Computed values

| Crystal | Space group | Case | Theory | Remark | Volume [Å³ per atom] | observed |
|---|---|---|---|---|---|---|
| HfW₂ZrSi₄ | No. 6 | - | r²SCAN+SOC | - | 15.7 | - |
| YSc2AlN4 | Cmmm | +1.2% biaxial strain in the (010) plane | PBEsol | - | 11.4 | - |
| MgCdS2 | R3m | - | AM05 | - | 24.3 | - |
| CaZr₂Ir₂ | No. 139 | - | r2SCAN | - | 22.4 | - |
| Cu3Au-type TiPt₃ | - | -1% uniaxial strain along [111] | PET-OMat-S (machine-learned potential) | - | 15.3 | unstrained TiPt3 (Pm-3m): volume = 14.80 Å³/atom (diffraction) |
| YTlGeI₆ | No. 149 | - | r2SCAN | - | 43.9 | - |
| Ta | No. 229 | +2.4% uniaxial strain along [111] | MS-PBEl | - | 17.9 | unstrained Ta (Im-3m): volume = 18.06 Å³/atom (diffraction) |
| MnCo₄Ga₃ | No. 166 | - | r2SCAN | - | 11.6 | - |
| Li₂Sn₂BrCl₅ | No. 1 | - | HSEsol | - | 25.1 | - |
| B19 TiNi | No. 51 | - | PBEsol | doubtful: it relaxed to a cell whose proportions differ from the given one's by over 8% | 13.0 | TiNi (P21/m): volume = 13.64 Å³/atom (diffraction) |
| Ir₄SbAs₃Te₄ | No. 8 | - | PBEsol | - | 20.9 | - |
| HgInAlTe4 | I-4 | - | HSE06 | - | 34.8 | - |